Calculated properties

r2SCAN+rVV10 predicts that PbGeCO [P3m1] (remark: doubtful) has a density of states within about 0.2 eV of the Fermi level of 0.136 states/eV per atom.

revTPSS predicts that HfTi2MoN4 [P3m1] (at a pressure of 4.5 GPa) has a density of states within about 0.2 eV of the Fermi level of 0.557 states/eV per atom.

rev-vdW-DF2 predicts that 3R-NbS2 [R3m] has a density of states within about 0.2 eV of the Fermi level of 0.899 states/eV per atom and a mean Fermi velocity of 2.327 10⁵ m/s.

PBEsol predicts that Ti2MoRu [P2/m] has a density of states within about 0.2 eV of the Fermi level of 1.040 states/eV per atom and a mean Fermi velocity of 3.705 10⁵ m/s.

TPSS gives Fe2MnPt3Ni2 [Pmmm] (remark: not the ground state) a density of states within about 0.2 eV of the Fermi level of 0.759 states/eV per atom, a spin polarisation near the Fermi level of -39.80 % and a largest spin moment on one atom of 3.327 μB.

PBEsol predicts that MnCo [Pm-3m] (-1.5% isotropic strain within the (111) plane) has a density of states within about 0.2 eV of the Fermi level of 0.914 states/eV per atom, a mean Fermi velocity of 2.970 10⁵ m/s, a spin polarisation near the Fermi level of 79.73 %, a largest spin moment on one atom of 2.697 μB, an energy relative to the unstrained cell of 7.367 meV/atom and a mean in-plane stress, positive in tension of -7.144 GPa.

PBEsol gives ordered W0.5Mo0.5N [Pmm2] (shear strain of +6.75% between the [010] and [100] directions) a density of states within about 0.2 eV of the Fermi level of 0.531 states/eV per atom, a mean Fermi velocity of 5.178 10⁵ m/s, an energy relative to the unstrained cell of 18.61 meV/atom and a shear stress of 8.529 GPa.

PW91 predicts that Pt [Fm-3m] has a density of states within about 0.2 eV of the Fermi level of 1.909 states/eV per atom, a mean Fermi velocity of 4.060 10⁵ m/s, a shear modulus (Hill average) of 53.28 GPa, a Young's modulus (Hill average) of 149.1 GPa, an elastic constant C11 of 303.6 GPa and an elastic constant C12 of 217.5 GPa. Experiment gives Pt (Fm-3m) a shear modulus of 61.2 GPa (fcc), a Young's modulus of 169 GPa (resonance), a C11 of 348.7 GPa (single crystal, 300 K, inelastic X-ray scattering) and a C12 of 254 GPa (fcc).

r²SCAN predicts that Mg3Sn [Pm-3m] has a density of states within about 0.2 eV of the Fermi level of 0.365 states/eV per atom and a mean Fermi velocity of 9.918 10⁵ m/s.

PBEsol gives HfTiN2 [P-3m1] (on the lattice of HfMoN2) a density of states within about 0.2 eV of the Fermi level of 0.532 states/eV per atom and a mean Fermi velocity of 4.242 10⁵ m/s.

PBEsol predicts that TiWN2 [R-3m] has a density of states within about 0.2 eV of the Fermi level of 0.520 states/eV per atom.

PBE gives TiNiCuGa [P4mm] a density of states within about 0.2 eV of the Fermi level of 0.526 states/eV per atom and a mean Fermi velocity of 3.573 10⁵ m/s.

PBEsol gives ordered Ta0.5Nb0.5Co2 [F-43m] ([001] axis strained uniaxially by -1%) a density of states within about 0.2 eV of the Fermi level of 1.506 states/eV per atom, a spin polarisation near the Fermi level of -7.40 %, a largest spin moment on one atom of 0.182 μB, an energy relative to the unstrained cell of 1.218 meV/atom and a uniaxial stress, positive in tension of -2.991 GPa.

LDA predicts that ordered Hf0.5Ti0.5Si2 [Amm2] has a density of states within about 0.2 eV of the Fermi level of 0.225 states/eV per atom.

r2SCAN+rVV10 predicts that ordered NiGe0.5Si0.5 [P2_1] has a density of states within about 0.2 eV of the Fermi level of 0.331 states/eV per atom.

PBEsol gives L12 TaRh3 [Pm-3m] a density of states within about 0.2 eV of the Fermi level of 0.554 states/eV per atom and a mean Fermi velocity of 5.106 10⁵ m/s.